How well do first-principles methods describe C6H3N3O9 (P21)?

Volume: experiment: 10.94 Å³/atom (293 K, diffraction) | calculated: r²SCAN+rVV10 10.16 Å³/atom